Relaxed structures from a DFT study of Ag on Mo's site in MoS2 (R3m)

They can include metastable forms and reference structures, such as a clean host or a free molecule. Learned potentials proposed many of the starting structures, and made any amorphous part.

A periodic cell (AgMo15S32, charge -2, net moment 1 μB), relaxed in DD-RSH-CAM with forces of up to 0.21 eV/Å left:
48
Lattice="6.3508 -3.6667 -6.1949 0 7.3333 -6.1949 6.3508 3.6667 6.1949" pbc="T T T"
S 6.335 -1.554 -7.794
S 6.372 3.683 -7.755
S 1.79 6.266 -7.788
S 11.024 6.369 -7.754
S 4.762 0.984 -7.743
S 7.953 0.981 -7.731
S 3.231 3.628 -7.75
S 9.519 3.657 -7.739
S 4.817 6.405 -7.732
S 7.932 6.419 -7.73
Mo 4.756 -0.799 -6.183
Mo 7.881 -0.82 -6.186
Mo 3.192 1.842 -6.198
Mo 9.53 1.849 -6.195
Mo 6.359 1.883 -6.198
Mo 1.673 4.5 -6.197
Mo 4.807 4.569 -6.2
Mo 7.936 4.583 -6.2
Mo 11.082 4.556 -6.199
Mo 3.227 7.233 -6.186
Mo 9.504 7.297 -6.191
S 7.954 0.993 -4.653
S 9.518 3.658 -4.654
S 7.93 6.41 -4.653
S 4.759 1 -4.644
S 3.233 3.626 -4.647
S 6.373 3.686 -4.647
S 1.814 6.248 -4.575
S 4.826 6.395 -4.649
S 11.019 6.358 -4.628
S 6.332 -1.506 -4.539
S 3.118 1.807 -1.495
S 6.342 1.836 -1.528
S 9.553 1.832 -1.508
S 4.763 4.565 -1.53
S 7.934 4.571 -1.532
S 6.363 7.332 -1.521
Mo 6.365 0.002 0.003
Mo 4.745 2.734 0.008
Mo 7.939 2.744 0.007
Mo 6.351 5.488 0.003
Ag 0.232 0.173 0.062
S 3.123 1.807 1.513
S 6.343 1.835 1.542
S 9.552 1.829 1.521
S 4.763 4.569 1.539
S 7.937 4.576 1.54
S 6.364 7.339 1.511

A periodic cell (AgMo15S32, charge +3), relaxed in DD-RSH-CAM:
48
Lattice="6.3508 -3.6667 -6.1949 0 7.3333 -6.1949 6.3508 3.6667 6.1949" pbc="T T T"
S 6.372 -1.637 -7.797
S 7.968 0.987 -7.752
S 1.745 6.342 -7.791
S 4.761 0.954 -7.739
S 3.199 3.653 -7.736
S 6.355 3.673 -7.74
S 9.514 3.656 -7.712
S 7.903 6.404 -7.731
S 10.985 6.356 -7.73
Mo 4.769 -0.844 -6.204
Mo 7.964 -0.825 -6.222
Mo 3.175 1.837 -6.194
Mo 6.359 1.854 -6.197
Mo 1.65 4.553 -6.196
Mo 4.781 4.589 -6.196
Mo 7.917 4.575 -6.18
Mo 3.281 7.303 -6.222
Mo 9.479 7.278 -6.178
Mo 11.048 4.588 -6.144
S 6.368 -1.708 -4.675
S 4.767 0.946 -4.656
S 7.958 0.953 -4.651
S 3.203 3.66 -4.652
S 1.697 6.381 -4.669
S 9.486 3.624 -4.634
S 6.344 3.667 -4.643
S 10.933 6.308 -4.559
S 4.8 6.412 -4.635
S 7.889 6.405 -4.632
S 4.83 -0.929 -1.572
S 6.376 1.845 -1.545
S 9.546 1.819 -1.521
S 3.204 1.852 -1.548
S 4.792 4.592 -1.541
S 7.938 4.584 -1.532
S 6.34 7.362 -1.504
Ag 0.289 0.139 -0.081
Mo 6.349 0.014 0.002
Mo 7.955 2.747 0.004
Mo 4.792 2.758 -0.007
Mo 3.2 5.494 0.006
Mo 6.358 5.513 0.01
S 3.188 1.841 1.505
S 6.365 1.847 1.545
S 9.551 1.827 1.532
S 4.788 4.577 1.549
S 7.944 4.583 1.542
S 6.36 7.348 1.546

A periodic cell (AgMo15S32, charge -4, net moment 1 μB), relaxed in DD-RSH-CAM with forces of up to 0.15 eV/Å left:
48
Lattice="6.3508 -3.6667 -6.1949 0 7.3333 -6.1949 6.3508 3.6667 6.1949" pbc="T T T"
S 6.316 -1.572 -7.797
S 4.773 0.991 -7.769
S 7.945 0.97 -7.75
S 3.24 3.637 -7.767
S 6.369 3.683 -7.767
S 9.506 3.656 -7.757
S 1.753 6.259 -7.776
S 11.031 6.353 -7.763
S 4.799 6.406 -7.739
Mo 4.731 -0.775 -6.203
Mo 7.906 -0.812 -6.194
Mo 3.219 1.855 -6.214
Mo 6.36 1.877 -6.214
Mo 9.514 1.852 -6.21
Mo 1.691 4.472 -6.201
Mo 11.064 4.532 -6.214
Mo 4.804 4.569 -6.211
Mo 7.932 4.581 -6.214
Mo 3.236 7.26 -6.19
Mo 6.361 7.323 -6.205
Mo 9.474 7.315 -6.211
S 4.77 1.003 -4.652
S 7.946 0.99 -4.66
S 3.249 3.625 -4.652
S 6.373 3.684 -4.664
S 9.506 3.658 -4.665
S 11.029 6.347 -4.657
S 4.817 6.394 -4.66
S 7.929 6.407 -4.665
S 6.312 -1.526 -4.57
S 1.805 6.222 -4.569
S 7.926 -0.92 -1.556
S 3.12 1.805 -1.503
S 6.341 1.83 -1.535
S 9.549 1.831 -1.524
S 4.759 4.57 -1.539
S 7.946 4.584 -1.542
S 6.359 7.343 -1.524
Mo 4.743 2.733 -0.005
Mo 7.941 2.746 -0.011
Mo 6.35 5.492 -0.01
Ag 0.245 0.185 0.066
S 3.127 1.812 1.502
S 6.347 1.831 1.52
S 9.549 1.826 1.496
S 4.759 4.574 1.522
S 7.951 4.585 1.518
S 6.352 7.348 1.49

A periodic cell (AgMo15S32, charge -3, net moment 2 μB), relaxed in DD-RSH-CAM with forces of up to 0.17 eV/Å left:
48
Lattice="6.3508 -3.6667 -6.1949 0 7.3333 -6.1949 6.3508 3.6667 6.1949" pbc="T T T"
S 6.353 -1.543 -7.831
S 3.202 3.645 -7.751
S 9.503 3.648 -7.753
S 6.353 3.682 -7.76
S 1.706 6.314 -7.763
S 11.014 6.319 -7.752
S 4.759 0.98 -7.747
S 7.946 0.983 -7.746
S 4.791 6.402 -7.739
S 7.92 6.403 -7.738
Ag 6.383 -3.454 -6.164
Mo 4.782 -0.812 -6.199
Mo 7.924 -0.805 -6.197
Mo 3.186 1.844 -6.206
Mo 9.519 1.85 -6.206
Mo 6.352 1.879 -6.208
Mo 4.785 4.572 -6.205
Mo 7.924 4.572 -6.205
Mo 3.223 7.26 -6.193
Mo 6.356 7.323 -6.199
Mo 9.491 7.267 -6.194
S 4.759 0.989 -4.66
S 7.947 0.994 -4.661
S 3.212 3.636 -4.654
S 9.495 3.639 -4.651
S 6.354 3.681 -4.657
S 4.799 6.392 -4.655
S 7.914 6.393 -4.656
S 1.74 6.284 -4.595
S 10.988 6.295 -4.612
S 6.355 -1.516 -4.547
S 3.131 1.806 -1.505
S 6.352 1.823 -1.534
S 9.572 1.808 -1.508
S 4.759 4.561 -1.538
S 7.941 4.561 -1.539
S 6.353 7.316 -1.523
Mo 4.753 2.73 -0.002
Mo 7.952 2.729 -0.003
Mo 6.35 5.473 -0.004
Mo 4.716 8.165 -0.001
Mo 7.986 8.16 0
S 3.132 1.808 1.502
S 6.352 1.824 1.53
S 9.573 1.811 1.502
S 4.756 4.562 1.529
S 7.945 4.561 1.53
S 6.353 7.316 1.509

A periodic cell (AgMo15S32, charge -1), relaxed in DD-RSH-CAM with forces of up to 0.14 eV/Å left:
48
Lattice="6.3508 -3.6667 -6.1949 0 7.3333 -6.1949 6.3508 3.6667 6.1949" pbc="T T T"
S 6.351 3.679 -7.754
S 6.351 -1.582 -7.735
S 4.755 0.962 -7.71
S 7.948 0.963 -7.71
S 1.682 6.327 -7.746
S 11.023 6.329 -7.745
S 4.783 6.408 -7.727
S 7.921 6.408 -7.726
Mo 6.352 1.887 -6.187
Mo 4.777 4.572 -6.205
Mo 7.927 4.572 -6.204
Mo 3.187 7.231 -6.185
Mo 9.517 7.229 -6.184
Mo 6.352 7.33 -6.182
Mo 4.806 -0.819 -6.14
Mo 7.9 -0.819 -6.143
Ag 6.352 -3.377 -5.844
S 3.178 3.649 -4.668
S 9.526 3.649 -4.668
S 4.737 1.025 -4.643
S 7.967 1.024 -4.644
S 6.352 3.693 -4.648
S 1.699 6.291 -4.619
S 11.003 6.289 -4.617
S 4.793 6.386 -4.649
S 7.911 6.386 -4.648
S 6.352 -1.376 -4.425
S 3.157 7.303 -1.559
S 6.351 7.271 -1.564
S 9.546 7.302 -1.559
S 3.104 1.801 -1.477
S 6.352 1.819 -1.522
S 9.599 1.8 -1.476
S 4.758 4.529 -1.54
S 7.946 4.529 -1.539
Mo 4.75 2.714 0.016
Mo 7.955 2.713 0.016
Mo 6.352 5.448 -0.013
Mo 3.189 5.507 -0.006
Mo 9.516 5.507 -0.005
Mo 4.76 8.166 -0.033
Mo 7.945 8.167 -0.033
S 3.137 1.799 1.537
S 9.567 1.798 1.538
S 4.767 4.55 1.538
S 7.937 4.55 1.538
S 6.352 7.283 1.501
S 6.352 1.82 1.554

A periodic cell (AgMo15S32, charge -1, net moment 2 μB), relaxed in DD-RSH-CAM with forces of up to 0.17 eV/Å left:
48
Lattice="6.3508 -3.6667 -6.1949 0 7.3333 -6.1949 6.3508 3.6667 6.1949" pbc="T T T"
S 6.369 -1.547 -7.818
S 1.788 6.305 -7.808
S 10.895 6.271 -7.805
S 4.754 0.98 -7.733
S 7.953 0.988 -7.742
S 3.204 3.644 -7.727
S 9.483 3.63 -7.736
S 6.347 3.675 -7.749
S 4.805 6.41 -7.733
S 7.89 6.402 -7.732
Mo 4.816 -0.836 -6.199
Mo 7.943 -0.817 -6.201
Mo 3.179 1.837 -6.189
Mo 9.524 1.836 -6.188
Mo 6.355 1.874 -6.195
Mo 11.029 4.532 -6.183
Mo 1.657 4.564 -6.181
Mo 4.791 4.576 -6.193
Mo 7.909 4.569 -6.192
Mo 3.235 7.295 -6.195
Mo 9.484 7.255 -6.2
S 4.758 0.97 -4.655
S 4.8 6.41 -4.651
S 7.901 6.403 -4.65
S 6.369 -1.616 -4.626
S 7.948 0.976 -4.646
S 3.213 3.642 -4.649
S 9.478 3.628 -4.639
S 6.347 3.675 -4.64
S 1.766 6.314 -4.595
S 10.919 6.285 -4.594
S 3.166 1.833 -1.517
S 6.362 1.84 -1.531
S 9.571 1.816 -1.515
S 4.775 4.583 -1.525
S 7.937 4.576 -1.526
S 6.356 7.353 -1.504
Mo 6.356 0.005 0.002
Mo 4.772 2.75 0.006
Mo 7.96 2.739 0.005
Mo 6.358 5.498 0.012
S 3.152 1.828 1.514
S 6.364 1.838 1.543
S 9.584 1.807 1.507
S 4.773 4.579 1.548
S 7.941 4.57 1.548
S 6.355 7.363 1.522
Ag 6.319 3.687 5.991

A periodic cell (AgMo15S32, charge +1, net moment 2 μB), relaxed in DD-RSH-CAM with forces of up to 0.21 eV/Å left:
48
Lattice="6.3508 -3.6667 -6.1949 0 7.3333 -6.1949 6.3508 3.6667 6.1949" pbc="T T T"
S 6.338 -1.665 -7.769
S 1.817 6.296 -7.821
S 4.827 6.401 -7.754
S 10.978 6.363 -7.762
S 4.752 0.956 -7.734
S 7.947 0.962 -7.73
S 3.219 3.635 -7.738
S 6.361 3.669 -7.748
S 9.5 3.656 -7.735
Mo 4.748 -0.858 -6.192
Mo 7.895 -0.86 -6.195
Mo 6.35 1.862 -6.196
Mo 1.669 4.563 -6.201
Mo 4.798 4.577 -6.2
Mo 7.921 4.587 -6.197
Mo 11.048 4.595 -6.198
Mo 3.259 7.286 -6.208
S 4.753 0.958 -4.653
S 7.949 0.962 -4.658
S 3.22 3.639 -4.657
S 9.499 3.657 -4.654
S 6.342 -1.675 -4.63
S 6.359 3.673 -4.648
S 1.806 6.304 -4.597
S 4.819 6.401 -4.645
S 7.896 6.414 -4.642
S 10.965 6.358 -4.615
S 7.904 -0.916 -1.552
S 3.147 1.826 -1.526
S 6.337 1.85 -1.542
S 9.519 1.853 -1.526
S 4.765 4.588 -1.542
S 7.921 4.591 -1.539
S 6.351 7.361 -1.524
Mo 6.348 0.016 -0.003
Mo 9.452 0.005 0.004
Mo 4.748 2.756 -0.003
Mo 7.921 2.763 0.001
Mo 3.184 5.508 0
Mo 6.343 5.512 -0.001
Mo 9.519 5.499 0
Ag 6.475 10.804 -0.031
S 3.148 1.819 1.514
S 6.333 1.848 1.539
S 9.519 1.853 1.53
S 4.766 4.586 1.542
S 7.919 4.593 1.543
S 6.354 7.367 1.516

A periodic cell (AgMo15S32, charge +1, net moment 4 μB), relaxed in DD-RSH-CAM with forces of up to 0.19 eV/Å left:
48
Lattice="6.3508 -3.6667 -6.1949 0 7.3333 -6.1949 6.3508 3.6667 6.1949" pbc="T T T"
S 6.329 -1.643 -7.781
S 4.752 0.965 -7.759
S 7.947 0.962 -7.75
S 3.214 3.633 -7.763
S 6.359 3.667 -7.755
S 1.748 6.306 -7.79
S 4.81 6.393 -7.762
S 11.004 6.359 -7.785
Mo 4.723 -0.828 -6.211
Mo 7.913 -0.839 -6.212
Mo 6.351 1.854 -6.209
Mo 1.652 4.508 -6.213
Mo 11.076 4.542 -6.213
Mo 4.786 4.572 -6.211
Mo 7.932 4.58 -6.212
Mo 3.242 7.265 -6.216
S 4.754 0.962 -4.657
S 7.947 0.959 -4.665
S 3.214 3.636 -4.656
S 6.361 3.67 -4.667
S 9.512 3.656 -4.666
S 4.807 6.393 -4.66
S 7.914 6.406 -4.663
S 6.33 -1.651 -4.647
S 1.743 6.31 -4.643
S 11.009 6.362 -4.646
S 7.912 -0.926 -1.566
S 6.336 1.837 -1.554
S 4.761 4.568 -1.55
S 3.161 7.319 -1.559
S 3.142 1.816 -1.539
S 9.513 1.843 -1.543
S 7.928 4.578 -1.549
S 6.349 7.322 -1.54
Ag 0.066 0.039 -0.028
Mo 6.348 0.001 -0.016
Mo 9.461 -0.01 -0.019
Mo 4.749 2.737 -0.015
Mo 7.921 2.748 -0.013
Mo 3.181 5.502 -0.013
Mo 6.345 5.486 -0.013
Mo 9.526 5.499 -0.013
S 3.141 1.812 1.503
S 6.335 1.834 1.527
S 9.517 1.84 1.511
S 4.761 4.566 1.526
S 7.929 4.578 1.525
S 6.35 7.327 1.507

A periodic cell (AgMo15S32, charge -2, net moment 1 μB), relaxed in DD-RSH-CAM with forces of up to 0.22 eV/Å left:
48
Lattice="6.3508 -3.6667 -6.1949 0 7.3333 -6.1949 6.3508 3.6667 6.1949" pbc="T T T"
S 6.353 3.666 -7.758
S 6.348 -1.611 -7.745
S 4.758 0.953 -7.724
S 7.945 0.952 -7.724
S 3.213 3.632 -7.745
S 9.493 3.635 -7.744
S 1.719 6.311 -7.744
S 10.987 6.322 -7.749
S 4.794 6.402 -7.731
S 7.913 6.404 -7.73
Mo 4.781 -0.825 -6.157
Mo 7.913 -0.828 -6.157
Mo 3.18 1.833 -6.2
Mo 6.352 1.872 -6.195
Mo 1.657 4.533 -6.21
Mo 11.053 4.538 -6.21
Mo 4.796 4.564 -6.202
Mo 7.912 4.566 -6.201
Mo 3.236 7.26 -6.172
Mo 6.353 7.326 -6.187
Mo 9.47 7.268 -6.172
Ag 6.36 -3.488 -5.91
S 3.21 3.634 -4.661
S 9.498 3.637 -4.662
S 4.749 0.998 -4.643
S 7.956 0.997 -4.645
S 6.354 3.672 -4.647
S 1.78 6.267 -4.576
S 10.93 6.278 -4.575
S 4.814 6.383 -4.641
S 7.895 6.385 -4.642
S 6.35 -1.458 -4.474
S 3.121 1.812 -1.483
S 6.349 1.824 -1.524
S 9.573 1.815 -1.484
S 4.766 4.554 -1.537
S 7.935 4.556 -1.536
S 6.353 7.333 -1.53
Mo 4.757 2.732 0.013
Mo 7.942 2.733 0.013
Mo 3.175 5.499 -0.005
Mo 6.351 5.482 -0.005
S 3.144 1.817 1.533
S 6.349 1.824 1.548
S 9.552 1.819 1.534
S 4.769 4.569 1.54
S 7.932 4.571 1.54
S 6.353 7.34 1.5

A periodic cell (AgMo15S32, net moment 1 μB), relaxed in DD-RSH-CAM with forces of up to 0.14 eV/Å left:
48
Lattice="6.3508 -3.6667 -6.1949 0 7.3333 -6.1949 6.3508 3.6667 6.1949" pbc="T T T"
S 6.35 -1.478 -7.89
S 6.351 3.679 -7.76
S 1.752 6.297 -7.798
S 10.948 6.297 -7.8
S 4.742 0.994 -7.746
S 7.961 0.994 -7.746
S 3.195 3.641 -7.737
S 9.507 3.641 -7.737
S 4.802 6.398 -7.746
S 7.899 6.397 -7.745
Mo 4.801 -0.833 -6.224
Mo 7.903 -0.834 -6.226
Mo 6.352 1.876 -6.209
Mo 1.634 4.533 -6.182
Mo 11.069 4.533 -6.182
Mo 4.786 4.571 -6.2
Mo 7.918 4.571 -6.2
Mo 3.209 7.249 -6.204
Mo 9.495 7.249 -6.207
S 4.754 0.965 -4.673
S 7.95 0.964 -4.674
S 3.209 3.635 -4.65
S 9.494 3.635 -4.651
S 4.797 6.4 -4.659
S 7.908 6.4 -4.659
S 6.352 -1.61 -4.637
S 6.352 3.674 -4.649
S 1.735 6.316 -4.618
S 10.966 6.315 -4.617
S 3.147 1.81 -1.528
S 6.351 1.829 -1.544
S 9.555 1.811 -1.528
S 4.771 4.563 -1.537
S 7.931 4.563 -1.536
S 6.351 7.319 -1.514
Mo 6.352 -0.002 -0.01
Mo 4.755 2.729 -0.007
Mo 7.949 2.729 -0.006
Mo 3.187 5.5 -0.003
Mo 6.352 5.477 0.006
Mo 9.517 5.5 -0.002
S 3.126 1.806 1.494
S 6.352 1.826 1.531
S 9.577 1.805 1.493
S 4.766 4.554 1.541
S 7.938 4.554 1.542
S 6.351 7.327 1.527
Ag 6.348 3.814 5.872

A periodic cell (AgMo15S32, net moment 5 μB), relaxed in DD-RSH-CAM:
48
Lattice="6.3508 -3.6667 -6.1949 0 7.3333 -6.1949 6.3508 3.6667 6.1949" pbc="T T T"
S 6.351 -1.688 -7.78
S 4.758 0.949 -7.758
S 7.943 0.95 -7.758
S 3.205 3.647 -7.76
S 9.496 3.647 -7.76
S 6.351 3.661 -7.756
S 1.715 6.347 -7.783
S 10.987 6.347 -7.784
S 4.799 6.399 -7.764
S 7.903 6.399 -7.764
Mo 4.745 -0.844 -6.211
Mo 7.959 -0.844 -6.212
Mo 6.352 1.844 -6.212
Mo 1.65 4.534 -6.212
Mo 11.053 4.534 -6.212
Mo 4.781 4.574 -6.213
Mo 7.922 4.574 -6.213
Mo 3.258 7.308 -6.212
Mo 9.446 7.308 -6.212
S 4.76 0.95 -4.662
S 7.943 0.95 -4.663
S 3.207 3.647 -4.662
S 9.495 3.647 -4.662
S 6.351 3.662 -4.67
S 4.801 6.397 -4.659
S 7.902 6.397 -4.659
S 6.352 -1.689 -4.644
S 1.718 6.346 -4.639
S 10.984 6.345 -4.639
S 6.351 1.835 -1.552
S 4.767 4.582 -1.551
S 7.935 4.582 -1.55
S 3.172 1.835 -1.538
S 9.529 1.835 -1.537
S 6.351 7.342 -1.535
Mo 6.352 -0.006 -0.017
Mo 4.769 2.75 -0.016
Mo 7.934 2.75 -0.015
Mo 3.174 5.502 -0.017
Mo 6.352 5.497 -0.015
Mo 9.529 5.501 -0.016
S 3.172 1.834 1.504
S 6.352 1.833 1.522
S 9.53 1.834 1.504
S 4.767 4.582 1.521
S 7.936 4.582 1.521
S 6.351 7.343 1.502
Ag 6.351 3.669 6.182

A periodic cell (AgMo15S32, charge +2, net moment 3 μB), relaxed in DD-RSH-CAM with forces of up to 0.15 eV/Å left:
48
Lattice="6.3508 -3.6667 -6.1949 0 7.3333 -6.1949 6.3508 3.6667 6.1949" pbc="T T T"
S 6.366 -1.697 -7.763
S 9.484 3.63 -7.752
S 6.343 3.657 -7.755
S 10.901 6.306 -7.811
S 1.735 6.359 -7.787
S 7.876 6.394 -7.77
S 4.757 0.947 -7.747
S 3.199 3.649 -7.747
Mo 4.784 -0.855 -6.208
Mo 6.354 1.841 -6.208
Mo 1.658 4.586 -6.211
Mo 4.78 4.578 -6.211
Mo 7.91 4.572 -6.212
Mo 11.033 4.553 -6.214
Mo 9.432 7.28 -6.217
Ag 12.627 7.256 -6.231
S 6.369 -1.71 -4.663
S 4.759 0.947 -4.664
S 7.951 0.942 -4.661
S 9.486 3.634 -4.668
S 3.201 3.653 -4.668
S 6.344 3.661 -4.665
S 4.802 6.411 -4.659
S 7.88 6.395 -4.654
S 10.903 6.308 -4.622
S 1.727 6.367 -4.647
S 4.804 -0.924 -1.571
S 6.369 1.848 -1.558
S 3.205 1.856 -1.551
S 1.601 4.611 -1.561
S 4.784 4.593 -1.553
S 7.937 4.585 -1.553
S 9.545 1.824 -1.542
S 6.35 7.36 -1.538
Mo 3.262 0.007 -0.021
Mo 6.358 0.008 -0.017
Mo 1.637 2.81 -0.017
Mo 4.791 2.762 -0.015
Mo 7.951 2.752 -0.014
Mo 3.184 5.493 -0.013
Mo 6.363 5.512 -0.014
Mo 9.522 5.498 -0.011
S 6.369 1.845 1.528
S 9.544 1.818 1.51
S 3.204 1.851 1.515
S 4.787 4.593 1.527
S 7.935 4.584 1.53
S 6.348 7.363 1.506
